First-principles data

Q: What does HSE12s+SOC give for RuPt2Al4 (space group R-3m) (-2% uniaxial strain along [0001])?
A: The density of states within about 0.2 eV of the Fermi level is 0.224 states/eV per atom, the energy relative to the unstrained cell is 5.122 meV/atom and the uniaxial stress, positive in tension is -5.552 GPa.

Q: What does HSE give for MgHgTe2 (space group P-4m2) (+1% biaxial strain parallel to (001), zero out-of-plane strain)?
A: The mean distance to the nearest neighbour is 2.828 Å, the shortest distance from Te to its first shell of neighbours is 2.818 Å and the longest distance from Te to its first shell of neighbours is 2.861 Å.

Task: estimate the r²SCAN result for hexagonal indium nitride.
Answer: lattice constant a 3.548 Å, lattice constant c 5.722 Å, density 6.861 g/cm³, mean distance to the nearest neighbour 2.161 Å, shortest distance from N to its first shell of neighbours 2.161 Å and longest distance from N to its first shell of neighbours 2.171 Å
In experiments on it, a = 3.538, c = 5.704 Å (wurtzite, 295 K, synchrotron powder XRD) and the density is 6.8 g/cm³ (298 K).

Task: estimate the r²SCAN result for SrAlF6 (space group Fm-3m).
Answer: density of states within about 0.2 eV of the Fermi level 1.672 states/eV per atom